Computed values

Experimentally, PdTe (P63/mmc) has a = 4.127 Å (NiAs type) and a density of 9.18 g/cm³ (kotulskite, nickeline type). Calculations on kotulskite (palladium monotelluride) with DFT (PBEsol) yield a lattice constant a of 4.160 Å, a lattice constant c of 5.612 Å, a density of 9.243 g/cm³, a mean distance to the nearest neighbour of 2.781 Å, a shortest distance from Te to its first shell of neighbours of 2.781 Å and a longest distance from Te to its first shell of neighbours of 2.781 Å.

When SrSnP (P4/nmm) is measured, a = 4.345, c = 8.942 Å (NbCrN type). With r2SCAN meta-GGA, we obtain for SrSnP (P4/nmm) a lattice constant a of 4.378 Å, a lattice constant c of 8.985 Å, a density of 4.576 g/cm³ and a mean distance to the nearest neighbour of 2.661 Å.

In experiments on VP (P63/mmc), a = 3.18 Å (NiAs type) and the density is 4.7 g/cm³ (NiAs type, 298 K). Calculations on NiAs-type vanadium phosphide (#194) with DFT (PBEsol) yield a lattice constant a of 3.083 Å, a lattice constant c of 6.252 Å, a density of 5.285 g/cm³ and a mean distance to the nearest neighbour of 2.369 Å.

With r2SCAN meta-GGA, we obtain for tetragonal GeSi₃ (#115) ((110) plane strained biaxially by +3.6%) a lattice constant a of 3.905 Å, a lattice constant c of 5.684 Å, a density of 3.012 g/cm³, a mean distance to the nearest neighbour of 2.406 Å, a shortest distance from Ge to its first shell of neighbours of 2.432 Å and a longest distance from Ge to its first shell of neighbours of 2.432 Å.

Measurements on Pd (Fm-3m) at ambient pressure find a density of 12 g/cm³ (at STP). Measurements on Pd (fcc, Fm-3m) at ambient pressure find a = 3.895 Å. Calculations on Pd (Fm-3m) (at 15 GPa) with DFT (PBEsol) yield a lattice constant a of 3.796 Å, a density of 12.93 g/cm³, a mean distance to the nearest neighbour of 2.684 Å, a shortest distance from Pd to its first shell of neighbours of 2.684 Å, a longest distance from Pd to its first shell of neighbours of 2.684 Å and a change in volume of -6.017 %.

As measured, Ti (P63/mmc) has a = 2.95, c = 4.683 Å (α, hcp, commercially pure) and a density of 4.51 g/cm³ (α, hcp, 293 K). Calculations on α-titanium with DFT (PBEsol) yield a lattice constant a of 2.896 Å, a lattice constant c of 4.582 Å, a density of 4.778 g/cm³, a mean distance to the nearest neighbour of 2.836 Å and a shortest distance from Ti to another atom of 2.836 Å.

In the lab, NbB2 (hexagonal, P6/mmm) at ambient pressure shows a density of 7000 kg/m³, or 7 g/cm³. In the lab, NbB2 (ε, hexagonal, P6/mmm) at ambient pressure shows a = 3.089, c = 3.303 Å. With DFT (PBEsol), we obtain for hexagonal niobium diboride (at 2 GPa) a lattice constant a of 3.089 Å, a lattice constant c of 3.281 Å, a density of 7.017 g/cm³, a mean distance to the nearest neighbour of 1.996 Å, a shortest distance from Nb to its first shell of neighbours of 2.423 Å and a longest distance from Nb to its first shell of neighbours of 2.423 Å.

With r2SCAN meta-GGA, we obtain for trigonal Al₃NP₂ (#156) ((11-20) plane strained biaxially by +0.8%) a lattice constant a of 3.626 Å, a lattice constant c of 9.030 Å, a density of 2.552 g/cm³, a mean distance to the nearest neighbour of 2.132 Å, a shortest distance from N to its first shell of neighbours of 1.898 Å and a longest distance from N to its first shell of neighbours of 2.189 Å.

With DFT (PBEsol), we obtain for Al2PSb (P-4m2) a lattice constant a of 4.101 Å, a lattice constant c of 5.814 Å, a density of 3.510 g/cm³, a mean distance to the nearest neighbour of 2.470 Å, a shortest distance from P to its first shell of neighbours of 2.423 Å and a longest distance from P to its first shell of neighbours of 2.423 Å.

Calculations on ScAlN2 (P4/mmm) with DFT (PBEsol) yield a lattice constant a of 3.034 Å, a lattice constant c of 4.311 Å, a density of 4.183 g/cm³, a mean distance to the nearest neighbour of 2.145 Å, a shortest distance from Sc to its first shell of neighbours of 2.145 Å and a longest distance from Sc to its first shell of neighbours of 2.155 Å.

In the lab, AlP (F-43m) at ambient pressure shows a = 5.467 Å. In the lab, AlP (cubic, F-43m) at ambient pressure shows a density of 2.4 g/cm³ (300 K). Calculations on zinc-blende aluminum phosphide (#216) (at 4.5 GPa) with DFT (PBEsol) yield a lattice constant a of 5.384 Å, a density of 2.467 g/cm³, a mean distance to the nearest neighbour of 2.331 Å, a shortest distance from P to its first shell of neighbours of 2.331 Å, a longest distance from P to its first shell of neighbours of 2.331 Å and a change in volume of -4.604 %.

With DFT (PBEsol), we obtain for CaGa4 (Fmmm) a lattice constant a of 6.092 Å, a lattice constant b of 6.075 Å, a lattice constant c of 10.60 Å, a density of 5.402 g/cm³, a mean distance to the nearest neighbour of 2.661 Å and a mean distance from Ca to its 16 nearest neighbours of 3.344 Å.

Measurements on OsO2 (P42/mnm) find a = 4.51, c = 3.19 Å (tetragonal) and a density of 11.4 g/cm³ (tetragonal, 298 K). With DFT (PBEsol), we obtain for tetragonal osmium dioxide (OsO₂) (#136) a lattice constant a of 4.471 Å, a lattice constant c of 3.193 Å, a density of 11.56 g/cm³, a mean distance to the nearest neighbour of 1.953 Å, a shortest distance from Os to its first shell of neighbours of 1.953 Å and a longest distance from Os to its first shell of neighbours of 2.002 Å.

When AlF3 (R-3c) is measured, a = 4.92 Å (hexagonal) and the density is 3.07 g/cm³ (288 to 298 K). With DFT (PBEsol), we obtain for α-aluminum fluoride a lattice constant a of 4.973 Å, a lattice constant c of 12.52 Å, a density of 3.120 g/cm³ and a mean distance to the nearest neighbour of 1.810 Å.

As measured, CaSi2 (3-layer polytype, R-3m) at ambient pressure has a = 3.825, c = 15.882 Å (powder X-ray diffraction). As measured, CaSi2 (C12, R-3m) at ambient pressure has a density of 2.5 g/cm³. Calculations on 3R-calcium disilicide (at 4 GPa) with DFT (PBEsol) yield a lattice constant a of 3.743 Å, a lattice constant c of 15.36 Å, a density of 2.572 g/cm³, a mean distance to the nearest neighbour of 2.579 Å, a shortest distance from Ca to its first shell of neighbours of 2.994 Å and a longest distance from Ca to its first shell of neighbours of 3.049 Å.

Experimentally, MgSe (rock salt, Fm-3m) has a density of 4.21 g/cm³. With DFT (PBEsol), we obtain for zinc-blende MgSe (F-43m) a lattice constant a of 5.936 Å, a density of 3.279 g/cm³, a mean distance to the nearest neighbour of 2.571 Å and a mean distance from Mg to its 4 nearest neighbours of 2.571 Å.

In experiments on MgCO3 (R-3c), a = 4.637, c = 15.023 Å (calcite type) and the density is 3 g/cm³ (magnesite). Calculations on calcite-type magnesium carbonate with DFT (PBEsol) yield a lattice constant a of 4.649 Å, a lattice constant c of 14.88 Å, a density of 3.016 g/cm³, a mean distance to the nearest neighbour of 1.454 Å, a shortest distance from C to its first shell of neighbours of 1.293 Å and a longest distance from C to its first shell of neighbours of 1.293 Å.

With DFT (PBEsol), we obtain for half-Heusler magnesium silver antimonide a lattice constant a of 6.471 Å, a density of 6.223 g/cm³, a mean distance to the nearest neighbour of 2.802 Å and a mean distance from Ag to its 8 nearest neighbours of 2.802 Å.

In experiments on unstrained AlN (wurtzite, P63mc), a = 3.112 Å and the density is 3230 kg/m³, or 3.23 g/cm³ (300 K). With DFT (PBEsol), we obtain for wurtzite AlN (P63mc) (-2.25% biaxial strain in the (0001) plane) a lattice constant a of 3.044 Å, a lattice constant c of 5.048 Å, a density of 3.362 g/cm³, a mean distance to the nearest neighbour of 1.866 Å, a shortest distance from Al to its first shell of neighbours of 1.866 Å and a longest distance from Al to its first shell of neighbours of 1.895 Å.

Calculations on trigonal HfSiC₂ (#156) (-0.8% [1-100] uniaxial strain) with DFT (PBEsol) yield a lattice constant a of 3.346 Å, a lattice constant c of 5.339 Å, a density of 7.364 g/cm³, a mean distance to the nearest neighbour of 1.942 Å, a shortest distance from Si to its first shell of neighbours of 1.850 Å and a longest distance from Si to its first shell of neighbours of 2.005 Å.

When NaCoO2 (R-3m) is measured, a = 2.88, c = 15.58 Å (rhombohedral, ABCABC oxygen packing, powder). With DFT (PBEsol), we obtain for O3-sodium cobalt oxide a lattice constant a of 2.890 Å, a lattice constant c of 15.38 Å, a density of 5.099 g/cm³, a mean distance to the nearest neighbour of 2.023 Å and a mean distance from Na to its 6 nearest neighbours of 2.314 Å.

Calculations on Mg3ZnO4 (P4/mmm) with DFT (PBEsol) yield a lattice constant a of 2.992 Å, a lattice constant c of 8.452 Å, a density of 4.439 g/cm³, a mean distance to the nearest neighbour of 2.104 Å, a shortest distance from O to its first shell of neighbours of 2.094 Å and a longest distance from O to its first shell of neighbours of 2.132 Å.

With DFT (PBEsol), we obtain for InBN2 (P-4m2) (+0.5% biaxial strain in the (110) plane) a lattice constant a of 2.916 Å, a lattice constant c of 4.668 Å, a density of 6.429 g/cm³, a mean distance to the nearest neighbour of 1.777 Å, a shortest distance from In to its first shell of neighbours of 2.112 Å and a longest distance from In to its first shell of neighbours of 2.112 Å.

Experimentally, NiSb (NiAs type, P63/mmc) at ambient pressure has a = 3.94, c = 5.14 Å. Experimentally, NiSb (hexagonal, P63/mmc) at ambient pressure has a density of 8.23 g/cm³. With DFT (PBEsol), we obtain for hexagonal nickel antimonide (at 5 GPa) a lattice constant a of 3.870 Å, a lattice constant c of 5.010 Å, a density of 9.223 g/cm³, a mean distance to the nearest neighbour of 2.533 Å, a shortest distance from Sb to its first shell of neighbours of 2.561 Å and a longest distance from Sb to its first shell of neighbours of 2.561 Å.